Computed values

* Mg2NF (I41/amd), (110) surface, 8.9 Å film: HSEsol ionization energy 4.66 eV
* hexagonal YGaO$_{3}$ (P6$_{3}$cm), selenium replacing oxygen (Se$_{O}$) (site 3 of 4), 1 out of 18: DFT-HSE06 mean shortest interatomic distance from the doping site 2.285 Å, relative change in volume per atom 5.357 %
* full-Heusler ScAu$_{2}$Al(110) surface, 11.5 Å thick film: DFT-HSE06 theoretical energy gap 0.00 eV; vs experimental value: bulk ScAu2Al (Fm-3m): band gap = 0 eV (a metal, no gap)
* tetragonal Mg$_{2}$ZnCdS$_{3}$Se (P4/mmm): PET-OMat-S (machine-learned potential) elastic stiffness c44 38.89 GPa, highest zone-center phonon frequency of the computed cell 263.2 cm⁻¹, Poisson's ratio (Voigt–Reuss–Hill average) 0.272, polycrystalline longitudinal sound velocity 5.395 km/s, v$_{t}$ (polycrystal) 3.021 km/s, θ$_{D}$ from elastic constants 373.3 K
* tetragonal ZrNbPd$_{12}$Sb$_{2}$ (I4/mmm): SCAN+rVV10 (remark: doubtful: it includes the strain energy of another functional's geometry) E$_{f}$ -0.51 eV atom⁻¹
* MoCo5 (R-3c), neutral Co-on-Mo antisite, 36-atom cell: r²SCAN+rVV10 density of states within about 0.4 eV of the Fermi energy 0.954 states/eV per atom, spin polarization ratio near the Fermi energy -47.87 %, net spin magnetization integrated over the cell 46.33 μB, maximum local spin moment 1.908 μB
* Zr2TiSnO8 (C222): DFT-PBEsol average electron effective mass 3.14 m₀
* monoclinic Hf$_{5}$SnSb$_{2}$ (C2/c), germanium replacing tin (Ge$_{Sn}$), 1 out of 4: DFT (LDA) density of states within about 0.4 eV of the Fermi energy 0.701 states/eV per atom
* monoclinic Na$_{2}$Cu$_{2}$ZrS$_{4}$(001) surface (C2/m), 6.5 Å thick film: DFT-r2SCAN ionization energy 2.66 eV
* rhombohedral MgRh$_{4}$Zn$_{3}$(11-20) surface (R-3m), 8.5 Å thick film: DFT-r2SCAN theoretical energy gap 0.00 eV
* rhombohedral Al4C3 (R-3m), Cr substituting for Al (4-fold site), 1 in 36: PBEsol+DMFT max. long-lived d moment (PM state) 2.577 μB, largest instantaneous d-shell moment m$_{inst}$ 2.936 μB
* trigonal Mn$_{2}$Fe$_{5}$Co(11-20) surface (P3m1), 4.9 Å thick film: DFT-PBEsol (remark: doubtful: the cells may differ in a second way, such as a distortion that only some of them made, so their differences needn't come from the stated change) density of states within about 0.2 eV of the Fermi energy 1.254 states/eV per atom, spin polarization ratio near the Fermi energy -17.25 %, maximum local spin moment 2.920 μB
* tetragonal Fe$_{4}$CoSi(110) surface (P4/mmm), 7.9 Å thick film: PBEsol+DMFT max. long-lived d moment (PM state) 2.512 μB, largest instantaneous d-shell moment m$_{inst}$ 2.752 μB
* Zr2Sn (I4/mcm), neutral Zr vacancy, 24-atom cell: DFT (LDA) density of states within about 0.4 eV of the Fermi energy 0.722 states/eV per atom
* 4H-zinc sulfide (P6$_{3}$mc), chromium replacing zinc (Cr$_{Zn}$) (site 1 of 2), 1 out of 16: DFT-HSE06 (remark: doubtful: it includes the strain energy of another functional's geometry) ΔE$_{sub}$ 0.69 eV
* Sn4GeS5Se5 (Cm): PET-OMat-S (machine-learned potential) (remark: doubtful: it includes the strain energy of another functional's geometry) E$_{f}$ -0.28 eV atom⁻¹
* tetragonal AgPd$_{5}$InSb (I4mm): DFT-HSE06 (remark: doubtful: the cell and its end members may not have kept one structure) mixing enthalpy with respect to I4/mmm Ag$_{6}$InSb and I4/mmm Pd$_{6}$InSb -66.00 meV atom⁻¹
* hexagonal Sr$_{2}$NiCuSb$_{2}$ (P-6m2), aluminum replacing nickel (Al$_{Ni}$), 1 out of 4: SevenNet-l3i5 (machine-learned potential) ΔE$_{sub}$ -0.22 eV
* hexagonal barium disilicide(10-11) surface (P6/mmm), 11.6 Å thick film: r²SCAN+SOC (remark: doubtful) density of states within about 0.2 eV of the Fermi energy 0.412 states/eV per atom
* MgIrO4 (Pnc2), S substituting for O (next to 2 Ir and 1 Mg), 1 in 16: DFT-r2SCAN density of states within about 0.4 eV of the Fermi energy 0.639 states/eV per atom
* tetragonal Sc$_{4}$GeS$_{3}$ (I4/mmm): SevenNet-0 (machine-learned potential) Hill-averaged shear modulus G$_{H}$ 31.33 GPa, E$_{Hill}$ 83.72 GPa, elastic stiffness c11 164.9 GPa, elastic stiffness c12 43.94 GPa, elastic stiffness c13 45.23 GPa, elastic stiffness c33 167.0 GPa
* triclinic InGa$_{3}$TeSe$_{3}$ (P1), phosphorus replacing selenium (P$_{Se}$) (site 6 of 6), 1 out of 12: r²SCAN+D3(BJ) (remark: doubtful: the moment doesn't fit the electron count, so bands are partly filled on this k-mesh) net spin magnetization integrated over the cell 0.557 μB, maximum local spin moment 0.061 μB
* In4Ga3As7 (Cm), Al substituting for In (site 3 of 4), 1 in 12: r²SCANh theoretical largest energy gap near the Fermi level 0.887 eV, theoretical E$_{gap}$ (HOMO-LUMO) 0.887 eV
* orthorhombic Ca$_{2}$MgPt$_{2}$ (Immm): DFT-r2SCAN density of states within about 0.2 eV of the Fermi energy 0.393 states/eV per atom